formula & space group & system & functional & remark & result & measured \\
\hline
Pb2CGe & P-4m2 & - & r2SCAN & without LO-TO splitting & highest phonon wavenumber at q = 0 (without LO–TO splitting) 431 cm⁻¹ & - \\
Sn3S5Se & P3m1 & - & PBEsol & - & electron effective mass 0.35 m₀ & - \\
MgCdHgTe3 & P3m1 & - & PBEsol & without LO-TO splitting & highest phonon wavenumber at q = 0 (without LO–TO splitting) 251 cm⁻¹ & - \\
Al2PAs & R3m & - & HSEsol & doubtful: it includes the strain energy of another functional's geometry & energy relative to the ordered Cm structure 3.722 meV atom⁻¹ & - \\
germanium selenide & - & two-dimensional structure & HSE06@PBE & - & computed min. direct gap 1.265 eV & - \\
8H-zinc sulfide & - & biaxial ε∥ = +0.8%, (0001) plane & r2SCAN & - & computed Eg 2.66 eV & unstrained ZnS (8H, P63mc): band gap 3.83 eV \\
LiPbTiH6 & F-43m & - & PET-OMat-S (machine-learned potential) & - & formation energy per atom 0.08 eV per atom & - \\
SnSi3CGe3 & Amm2 & +2% uniaxial deformation along [010], cell otherwise fixed & PBE & - & computed Eg 0.00 eV & - \\
tetragonal SiS2 & I-42d & - & r2SCAN+D3(BJ) & - & total energy with respect to the Ibam structure -0.360 meV atom⁻¹ & - \\
NaBiHf2O6 & R3 & on the lattice of NaBiTi2O6 & r2SCAN+rVV10 & - & hole conductivity effective mass (directional harmonic mean) 2.130 m₀ & - \\
K2TlIn & F-43m & -2.4% uniaxial deformation along [110], cell otherwise fixed & PBE & - & average distance from each atom to its closest neighbor 3.481 Å; shortest K–neighbor distance in the first coordination shell 3.504 Å; longest center-to-vertex distance in the K coordination polyhedron 3.542 Å & - \\
α-titanium & - & - & SevenNet-0 (machine-learned potential) & - & average volume per atom 17.4 Å³/atom & volume 17.64 Å³/atom (diffraction) \\
InGaO3 & Cm & uniaxially strained by -1.2% along [010] & HSE03 & - & computed Eg 2.54 eV & unstrained InGaO3 (β-Ga2O3 type, C2/m): band gap 3.3 eV (approximate) \\
copper(II) fluoride & - & two-dimensional structure, biaxial in-plane strain ε = +1.2% & r2SCAN & - & hole conductivity effective mass (directional harmonic mean) 3.199 m₀; maximum local spin moment 0.755 μB; elastic strain energy 0.791 meV atom⁻¹; mean in-plane stress (σxx + σyy)/2 (negative in compression) 0.641 N/m & - \\
Co9Pt2Pd & P4/mmm & - & LDA & - & average volume per atom 11.3 Å³/atom & - \\
BAl3As4 & Amm2 & - & LDA & - & electron effective mass 0.13 m₀ & - \\